First-principles data

ordered Mg₂ZrSn₀.₅Si₀.₅N₄ in No. 1 / DFT-PBE / volume 13.4 Å³ per atom
ordered In₀.₅Al₁.₅O₃ in No. 146 / MACE-MPA-0 (machine-learned potential) / formation energy -2.75 eV per atom
Al₃P₂As in No. 44 / DFT-PBEsol / static dielectric constant 10.9
dhcp Al, input structure in space group P63/mmc / DFT-PBEsol / density of states within about 0.2 eV of the Fermi level 0.401 states/eV per atom / shear modulus (Hill average) 30.28 GPa / Young's modulus (Hill average) 80.85 GPa / energy relative to the fcc structure 16.95 meV/atom; vs experimental value: Al (Fm-3m): Young's modulus 69 GPa (293 K); Al (fcc, Fm-3m): shear modulus 25 GPa (298 K)
lead titanium tin oxide PbTi₂SnO₆ in No. 99, biaxial ε∥ = -0.75%, (110) plane / DFT-r2SCAN / hole mass (harmonic mean over directions) 0.503 m_e / energy relative to the unstrained cell 0.800 meV/atom / mean in-plane stress, positive in tension -1.029 GPa
ordered BaZr₀.₅Ti₀.₅O₃ in No. 123, -2% strain applied along the [001] axis / DFT-r2SCAN / electron effective mass 0.67 electron masses
T1-phase NaNbO₃ / DFT-PBEsol / energy relative to the Pm-3m structure -17.02 meV/atom
GaBAl₄N₆ in No. 8 / DFT-PBEsol / hole mass (harmonic mean over directions) 0.772 m_e
CuAu-ordered CuInTe₂ / DFT-PBE / theoretical band gap 0.00 eV; vs experimental value: CuInTe2 (chalcopyrite, I-42d): band gap 0.95 eV (298 K)
ordered Mg₀.₇₅Hg₀.₂₅O in No. 65, biaxial ε∥ = -1.5%, (100) plane / PET-OMAD-S (machine-learned potential) / volume 10.6 Å³ per atom
MnBr2 in C2/m, +1.6% biaxial strain in the (001) plane / rVV10 / volume 27.3 Å³ per atom
MgCd2ZnSe4 in Amm2, -2.4% uniaxial strain along [100] / DFT-PBEsol / theoretical smallest direct gap 0.889 eV
Ir-Rh-Sn compound IrRh₂Sn in No. 139, +3.6% strain applied along the [001] axis / DFT-PBE / theoretical band gap 0.00 eV
Cs2TlMnCl6 in Fm-3m / DFT-PBEsol (remark: doubtful) / largest spin moment on one atom 3.686 μB
Hf-Ni-Sn compound HfNi₄Sn in No. 216 / PET-OMat-S (machine-learned potential) / formation energy -0.39 eV per atom
magnesium tin nitride MgSnN₂ in No. 156 / MACE-MPA-0 (machine-learned potential) (remark: without LO-TO splitting) / highest zone-center phonon 631 cm⁻¹
strontium hafnium tin oxide Sr₃HfSn₂O₉ in No. 123 / DFT-PBE (remark: doubtful) / hole mass (harmonic mean over directions) 1.753 m_e
lithium cadmium chloride Li₆CdCl₈ in No. 225 / DFT-PBE (remark: doubtful) / hole mass (harmonic mean over directions) 1.510 m_e
cubic CsSnI₃, -2.4% biaxial strain in (111), no Poisson relaxation / PET-MAD-S 1.6 (machine-learned potential) / energy relative to the unstrained cell 6.301 meV/atom / mean in-plane stress, positive in tension -0.925 GPa
hafnium niobium molybdenum nitride HfNb₂Mo₃N₆ in No. 156, +3% strain applied along the [11̄00] axis / DFT-r2SCAN / density of states within about 0.4 eV of the Fermi level 0.397 states/eV per atom / energy relative to the unstrained cell 10.87 meV/atom / uniaxial stress, positive in tension 11.15 GPa
barium scandium niobium oxide Ba₂ScNbO₆ in No. 123 / revPBE / theoretical smallest direct gap 0.795 eV
β-Si₃N₄ / DFT-PBEsol / theoretical band gap 4.11 eV; vs experimental value: Si3N4 (amorphous): band gap 5.0 eV (approximate value)
cubic PbHfO3 in Pm-3m / DFT-PBE / shear modulus (Hill average) 86.03 GPa / Young's modulus (Hill average) 219.7 GPa / elastic constant C11 314.2 GPa / elastic constant C12 89.32 GPa / elastic constant C44 71.85 GPa
cubic Laves phase CaIr₂ / DFT-PBE / formation energy -0.45 eV per atom
B1 CaS, biaxial ε∥ = -1.5%, (001) plane / PET-MAD-S 1.6 (machine-learned potential) / volume 22.7 Å³ per atom; vs experimental value: unstrained CaS (Fm-3m): volume 23.03 Å³/atom (diffraction)
Rb₂Mg₈YLuSb₈ in No. 12 / DFT-PBEsol (remark: doubtful: the gap is so narrow that the bands may be inverted) / hole mass (harmonic mean over directions) 0.187 m_e
cesium selenide Cs₂Se₃ in No. 36 / DFT-PBEsol (remark: without LO-TO splitting) / highest zone-center phonon 242 cm⁻¹
CsMnI3 in P63/mmc, +1% biaxial strain in the (0001) plane / DFT-r2SCAN / volume 42.0 Å³ per atom; vs experimental value: unstrained CsMnI3 (P63/mmc): volume 40.42 Å³/atom (diffraction)
trigonal PtBi₂ in No. 157, biaxial ε∥ = +2.4%, (0001) plane / DFT-PBE (remark: doubtful) / energy relative to the unstrained cell 8.756 meV/atom
Pb2TiSnO6 in Amm2, +2.25% shear strain between [001] and [010] / DFT-PBE / mean distance to the nearest neighbour 2.048 Å / shortest distance from Ti to its first shell of neighbours 1.774 Å / longest distance from Ti to its first shell of neighbours 2.036 Å
ordered W₀.₇₅Mo₀.₂₅O₃ in No. 25, biaxial ε∥ = +1.5%, (001) plane / DFT-PBE / volume 14.6 Å³ per atom
ordered CsSn₀.₅Ge₀.₅I₃ in No. 83 / HSE06@PBE / theoretical smallest direct gap 0.663 eV; vs experimental value: CsSn0.5Ge0.5I3 (alloy, R3m): band gap 1.5 eV (film, optical absorption)